When trigonal B3As2Sb (#156) (-2.25% biaxial strain in the (10-10) plane) is calculated with DFT (r2SCAN), the theoretical min. direct gap is 1.557 eV.
When cubic Hf2IrRh intermetallic (#225) is calculated with DFT (r2SCAN), the V/N is 17.3 Å³ per atom.
We ran PET-MAD-S 1.6 (machine-learned potential) on monoclinic Ca2HfZrSbP3 (#6) (at 1 GPa) (remark: without LO-TO splitting) and found that its maximum zone-center phonon frequency (no LO-TO splitting) is 318 cm-1.
When monoclinic zirconium titanium sulfide ZrTiS6 (#6) (+3.6% shear strain between [010] and [001]) is calculated with PET-OMat-S+D3(BJ) (machine-learned potential), the frequency of the lowest Γ-point optical mode (negative values denote imaginary frequencies) is 72.22 cm-1.
When zinc-blende BP (-3.6% uniaxial strain along [001]) is calculated with DFT (r2SCAN), the frequency of the lowest Γ-point optical mode (negative values denote imaginary frequencies) is 835.9 cm-1, the orientation-averaged phonon thermal conductivity at room temperature is 522.5 W m⁻¹ K⁻¹, the phonon thermal conductivity perpendicular to the c-axis at room temperature is 525.4 W m⁻¹ K⁻¹, the lattice thermal conductivity in the c direction at room temperature is 516.6 W m⁻¹ K⁻¹ and the Tr(κ_L)/3 at room temperature with zero isotopic mass variance is 584.9 W m⁻¹ K⁻¹. In the lab, unstrained BP (F-43m) shows a thermal conductivity of 540 W/(m K) and a thermal conductivity of 490 W/(m K). In the lab, unstrained BP (cubic, F-43m) shows a thermal conductivity of 500 W/(m K) (298 K).
When trigonal scandium indium gallium nitride ScInGa2N4 (#156) is calculated with PET-OMat-S (machine-learned potential), the orientation-averaged phonon thermal conductivity at room temperature is 42.28 W m⁻¹ K⁻¹, the phonon thermal conductivity perpendicular to the c-axis at room temperature is 51.82 W m⁻¹ K⁻¹, the lattice thermal conductivity in the c direction at room temperature is 23.20 W m⁻¹ K⁻¹ and the Tr(κ_L)/3 at room temperature with zero isotopic mass variance is 43.70 W m⁻¹ K⁻¹.
When La2PtAl3 (R-3m) (at 1 GPa) is calculated with DFT (PBEsol), the frequency of the lowest Γ-point optical mode (negative values denote imaginary frequencies) is 84.86 cm-1.
We ran DFT (LDA) on CaV2Ga4 (I4/mmm) and found that its theoretical band gap is 0.00 eV.
We ran vdW-DF on rhombohedral SbInS3 (#161) and found that its heat of formation is -0.56 eV atom⁻¹.
When hexagonal NiSn intermetallic (#194) (+1.5% uniaxial strain along [0001]) is calculated with r2SCAN+SOC, the DOS near E_F (about ±0.2 eV) is 0.509 states/eV per atom and the average Fermi velocity is 7.151 10⁵ m/s.
When monoclinic zirconium tantalum molybdenum silicide ZrTaMoSi6 (#3) is calculated with DFT (r2SCAN), the V/N is 14.7 Å³ per atom.
When rhombohedral Pb3Ge2Se2Te3 (#160) (on the lattice of Pb3Sn2Se2Te3) is calculated with TASK, the theoretical band gap is 1.32 eV.
When tetragonal magnesium zinc cadmium oxide Mg2ZnCdO4 (#82) is calculated with SCAN+rVV10, the V/N is 12.7 Å³ per atom.
When orthorhombic indium gallium germanide InGa2Ge (#47) is calculated with hybrid DFT (HSE06) (remark: doubtful: it includes the strain energy of another functional's geometry), the heat of formation is 0.16 eV atom⁻¹.
We ran PET-OMat-S (machine-learned potential) on sphalerite (ZnS) (-0.5% biaxial strain in the (111) plane) and found that its V/N is 20.1 Å³ per atom. In experiments on unstrained ZnS (F-43m), the volume is 19.09 Å³/atom (diffraction).
We ran HISS on monoclinic InAl2GaN2Sb2 (#6) and found that its theoretical band gap is 0.00 eV.